Calculated properties

ordered Mg0.4Cd0.6S0.8Se0.2(010) surface [Imm2, no. 44], 8.2 Å film by HSE06 hybrid DFT -> calculated energy band gap 2.7 eV
Ru2Cr(010) surface [Pnma, no. 62], 4.0 Å film by r2SCAN meta-GGA (remark: doubtful) -> mean density of states in a window of roughly ±0.2 eV centred on EF 1.157 states/eV per atom, spin polarisation in the vicinity of the Fermi level -0.94 %, maximum site-projected spin moment 3.306 μ_B
KN3(11-20) surface [R-3m, no. 166], 6.2 Å film by r2SCAN+rVV10 (remark: doubtful: it includes the strain energy of another functional's geometry) -> E_surf 0.2 J m-2
Ga2InTe3 [Cm, no. 8], 2D sheet, 2 layers by r2SCAN+D3(BJ) -> conduction band minimum below the vacuum level 3.6 eV
palmierite-type V2Sr3O8 by GGA-PBEsol -> average volume per atom 14 Å³ per atom [measured: volume 14.10 Å³/atom (diffraction)]
SnIn3Pd12 [P4/mmm, no. 123] by r2SCAN+D3(BJ)-ATM -> mean density of states in a window of roughly ±0.4 eV centred on EF 0.662 states/eV per atom
AlZr3CN [P-3m1, no. 164], Ta substituting for Zr (next to 3 C), 1 in 18 by HSE06 hybrid DFT -> substitution energy 0.0 eV
Ni2Co5Fe(100) surface [I4/mmm, no. 139], 3.5 Å film by PBEsol+SOC -> net magnetization 1.7 μ_B/atom